Simulation summary

Experiment gives WIr (Pmma) a volume of 14.78 Å³/atom (diffraction). With GGA-PBE, we obtain for B19 WIr a V/N of 15.1 Å^3/atom.
Calculations on HfWN₂O₂ in C2/m with GGA-PBEsol yield a V/N of 13.6 Å^3/atom.
Calculations on Sc3InGa2N6 in P3m1 with GGA-PBEsol yield a V/N of 13.4 Å^3/atom.
With PET-OMAD-S (machine-learned potential), we obtain for intermetallic LaY in P6₃/mmc a V/N of 32.7 Å^3/atom.
Calculations on AlGa₅PAs₂Sb₃ in Pm with GGA-PBE yield a V/N of 26.3 Å^3/atom.
Experiment gives CaH2 (Pnma) a volume of 11.98 Å³/atom (diffraction). With r²SCAN, we obtain for cotunnite-type CaH₂ in Pnma a V/N of 11.8 Å^3/atom.
With PET-OMat-S (machine-learned potential), we obtain for Zn₂SSe in P3m1 a V/N of 21.9 Å^3/atom.
As measured, Li2CdSnS4 (Pmn21) has a volume of 22.48 Å³/atom (296 K, diffraction). Calculations on wurtz-stannite Li₂CdSnS₄ with GGA-PBE yield a V/N of 23.6 Å^3/atom.
Calculations on BaCaTi2O6 in P4/mmm with rigid-ion Morse (force field) yield a V/N of 12.1 Å^3/atom.
As measured, YAlO3 (P63/mmc) has a volume of 12.34 Å³/atom (diffraction). Calculations on cubic perovskite YAlO₃ with MACE-MPA-0+D3(BJ) (machine-learned potential) yield a V/N of 10.0 Å^3/atom.
With PET-OMat-S (machine-learned potential), we obtain for Ga₂SbP in P4̄m2 a V/N of 25.2 Å^3/atom.
With PET-OMat-S+D3(BJ) (machine-learned potential), we obtain for BiSbSTe₂ in R3m a V/N of 29.9 Å^3/atom.
Experimentally, AlCu (C2/m) has a volume of 14.03 Å³/atom (diffraction). With PET-OMat-S (machine-learned potential), we obtain for intermetallic AlCu in R3̄m a V/N of 13.6 Å^3/atom.
Calculations on intermetallic Cu₂GaBi in P6̄m2 with SevenNet-l3i5 (machine-learned potential) yield a V/N of 19.0 Å^3/atom.
Experiment gives VO2 (P42/mnm) a volume of 9.77 Å³/atom (diffraction). With GGA-PBEsol, we obtain for rutile VO₂ in P4₂/mnm a V/N of 9.7 Å^3/atom.
With PET-MAD-S 1.6 (machine-learned potential), we obtain for the cadmium mercury zirconium sulfide CdHgZr₂S₆ in R32 a V/N of 22.6 Å^3/atom.